Calculated properties

Calculations on a (211) slab of B2 YIn with r2SCAN yield a surface energy γ of 1.02 J/m^2.

With r2SCAN, we obtain for Ba2Mg16Ga (R3m, #160) a crystallographic density Dx of 2.46 g/cm³, an energy relative to competing phases of 28 meV per atom, an atomisation energy per atom of 1.88 eV per atom and a Fermi-level density of states of 0.45 per eV per atom.

Calculations on a Se_Zr center in HZO (HfZrO4) (P-1, #2) with the study of a defect in HSE06 (with r2SCAN's lattice and size correction) yield a HSE06 donor charge transition level below the conduction band minimum of 4.42 eV, a defect acceptor ionization energy EA − EV calculated with HSE06 of 3.78 eV and a min(ET − EV, EC − ET) for the deepest defect level in HSE06 of 1.64 eV.

With r2SCAN, we obtain for a (110) slab of Cu2In2SeS3 (C2, #5) a surface energy γ of 0.48 J/m^2.

Calculations on Sc3S (Cmcm, #63) with r2SCAN+rVV10 (remark: the magnetic order is undecided) yield a magnetic moment per atom of 0.00 μB per atom.

With r2SCAN, we obtain for Co8Pt (I4/mmm) a bulk modulus B0 of 201 GPa.

With r2SCAN+rVV10, we obtain for the (102) surface of MgIn2SnAs4 (I-42m) a surface energy γ of 0.74 J/m^2.

Calculations on the (114) surface of ZrTi2Ga5 (I4/mmm) with r2SCAN yield a surface energy γ of 1.47 J/m^2.

With r2SCAN, we obtain for LiTi4N5 (C2/m, #12) a crystallographic density Dx of 4.78 g/cm³, an energy relative to competing phases of 8 meV per atom, an atomisation energy per atom of 6.21 eV per atom and a Fermi-level density of states of 0.29 per eV per atom.

Calculations on a (001) slab of Ca2Zn(PO4)2 (P-1, #2) with r2SCAN yield an ionization potential of 7.26 eV.

Calculations on a Mg_i center in α-PbO2-type magnesium fluoride with the study of a defect (r2SCAN, against HSE06's band edges, with one trapped carrier's self-interaction removed) yield an energy of formation of the defect with the Fermi energy at the gap centre, in the growth limit that favours it of -1.77 eV and an interstitial formation energy at mid-gap (elemental reference) of -1.77 eV.

Calculations on Ag2HgGeTe2S2 (Fmm2, #42) with HSE06 yield a calculated minimum vertical gap between the valence and conduction bands of 0.55 eV and a calculated band-gap energy (incl. SOC) of 0.41 eV.

With PBEsol, we obtain for Ti2ZnAl (P4/mmm, #123) a modulus of elasticity in shear of 61 GPa and an E of 156 GPa.

With LDA, we obtain for SrPd5 (P6/mmm) a volume per atom of 17.5 Å³/atom. Measurements on it find a volume of 18.37 Å³/atom (diffraction).

With r2SCAN, we obtain for an As_i center in TaW3 (Fm-3m, #225) a binding energy of an extra arsenic atom to the host lattice of -6.85 eV, a volume occupied by a single inserted As atom of 25.6 Å3 and a difference in total cell magnetic moment (with minus without one interstitial As atom) of 0.00 μ_B.

Calculations on a neutral N vacancy in UZr4N5 (I4/m) (N-rich) with r2SCAN yield an E_f of 3.94 eV.

With r2SCAN, we obtain for Mn13Si3 (P4mm, #99) a volume per atom of 12.5 Å³/atom.

With r2SCAN, we obtain for Dy2SeS (R-3m) a formation energy from the elements of -2.17 eV per atom.

Calculations on the (111) surface of ZrTi2Ge (P42/n) with r2SCAN+rVV10 yield a surface energy γ of 2.11 J/m^2.

With r2SCAN, we obtain for Sc3Os2Tl (P-3m1, #164) a formation energy from the elements of -0.36 eV per atom.

With r2SCAN, we obtain for Mg8Hg3RuS12 (P1, #1) a magnetic moment per atom of 0.08 μB per atom.

With HSE06, we obtain for Zn2Sn2SbP3 (C2, #5) a calculated minimum vertical gap between the valence and conduction bands of 1.02 eV and a calculated band-gap energy (incl. SOC) of 0.96 eV.

With r2SCAN, we obtain for the (01-12) surface of Ba3Sc4O9 (R-3m) a surface energy γ of 0.93 J/m^2.

With r2SCAN+rVV10, we obtain for a (001) slab of SnSiSe2 (Pmc2_1, #26) a surface energy γ of 0.34 J/m^2.

With r2SCAN, we obtain for the (112) surface of TbAu2Al2 (P4/nmm) an electron work function of 4.14 eV.

With r2SCAN, we obtain for Na2CdSnS4 (I-4) a formation energy of the most stable exchange antisite pair of 0.56 eV.

Calculations on a Li_i center in Ag2HgGeTe2Se2 (C2, #5) with a hydrogen-like model (on r2SCAN+rVV10's band mass) (remark: a hydrogen-like estimate) yield a donor level below the CBM of 0.01 eV and a deepest defect level measured from the nearest band edge of 0.01 eV.

Calculations on a (0001) slab of SiAs2Te4 (R-3m, #166) with r2SCAN+rVV10 yield a surface energy γ of 0.17 J/m^2.

Calculations on Li2MgZnN2 (R3m, #160) with HSE06 yield a volume per atom of 9.9 Å³/atom.

Calculations on a neutral V_Se center in Mg3Hg2Se5 (I-4m2, #119) (Se-rich conditions) with r2SCAN+rVV10 yield an E_f of 1.58 eV.

With r2SCAN+rVV10, we obtain for Hg5Br2 (C2/c, #15) a formation energy from the elements of -0.24 eV per atom.

Calculations on a Mn_Ti center in TiSnO4 (Cmmm, #65) with r2SCAN, against HSE06's band edges yield a donor level below the CBM of 3.32 eV, an acceptor ionization energy ΔEA from the valence band edge of 2.50 eV and a deepest defect level measured from the nearest band edge of 0.90 eV.